Task: estimate the HSE06 result for BeMn3S4 (Cm).
Answer: theoretical band gap 3.65 eV

Task: estimate the LDA result for HI (Cmc21, no. 36) (at a pressure of 1 GPa).
Answer: theoretical band gap 1.95 eV

In experiments on AlN (hexagonal) at ambient pressure, the band gap is 6.2 eV (300 K, direct).
Q: What does r²SCAN0 give for AlN (R3m, no. 160) (at a pressure of 2.5 GPa)?
A: The theoretical band gap is 6.29 eV.

Task: estimate the HSE06 result for CdPt3 (R-3m, no. 166).
Answer: theoretical band gap 0.00 eV

Task: estimate the HSE06 result for ZnPdLa2O6 (R-3, no. 148).
Answer: theoretical band gap 3.15 eV

Task: estimate the HSE06 result for Pd7Te (Fm-3m, no. 225).
Answer: theoretical band gap 0.00 eV

Task: estimate the HSE06 result for TlIO3 (R3m, no. 160).
Answer: theoretical band gap 3.80 eV

Q: What does DD-PBE0 give for YSc2In2N5 (Cm) (+3% biaxial strain in the (001) plane)?
A: The theoretical band gap is 2.03 eV.

Task: estimate the rSCAN result for NiCo2RuSi8 (P4/mmm, no. 123) (+2% biaxial strain parallel to (001)).
Answer: theoretical band gap 0.00 eV

Task: estimate the AM05 result for ordered ScSe0.5S0.5 (R-3m, no. 166).
Answer: theoretical band gap 0.00 eV

Task: estimate the HSE06 result for GaYCO (P63mc, no. 186).
Answer: theoretical band gap 2.49 eV

Task: estimate the WC result for C15 NaPt2 (Fd-3m).
Answer: theoretical band gap 0.00 eV

Q: What does PBEsol+D3(BJ) give for BaSeO3 (P21/m, no. 11)?
A: The theoretical band gap is 3.64 eV.

Task: estimate the r²SCAN0 result for AlIn3As3Sb (Pmm2, no. 25).
Answer: theoretical band gap 1.67 eV

Q: What does rVV10 give for AlIrS (Pmn21, no. 31)?
A: The theoretical band gap is 0.66 eV.

Task: estimate the HSE06 result for MgCd5S4Te2 (P3m1, no. 156).
Answer: theoretical band gap 0.78 eV

Task: estimate the PBEsol result for ordered Al0.4Sc0.6N (C2/m, no. 12).
Answer: theoretical band gap 0.40 eV

Task: estimate the HSE06 result for Pb2BaN2 (P-3m1, no. 164) (with the lattice vectors of BaCd2N2).
Answer: theoretical band gap 0.52 eV

Q: What does r2SCAN give for Ti3C2 (P-3m1, no. 164)?
A: The theoretical band gap is 0.00 eV.

In the lab, Cu2GeS3 (Cc) shows a band gap of 1.59 eV (exciton photoluminescence).
Task: estimate the HISS result for Cu2GeS3 (Imm2, no. 44) (remark: doubtful).
Answer: theoretical band gap 1.02 eV

Q: What does PBEsol+DMFT give for Pt2Mo (Immm, no. 71) (ε_[010] = -1%, uniaxial)?
A: The theoretical band gap is 0.00 eV.

Q: What does HSEsol give for GaHg3Sr (I4mm, no. 107) (ε_[100] = +1.5%, uniaxial)?
A: The theoretical band gap is 0.00 eV.

Task: estimate the HSE06 result for Sc3Ba3Ge2SbO14 (P321, no. 150).
Answer: theoretical band gap 5.25 eV

Q: What does GW (G₀W₀@PBEsol) give for AgGaSTe (I212121) (on the lattice of AgInSTe)?
A: The theoretical band gap is 0.88 eV.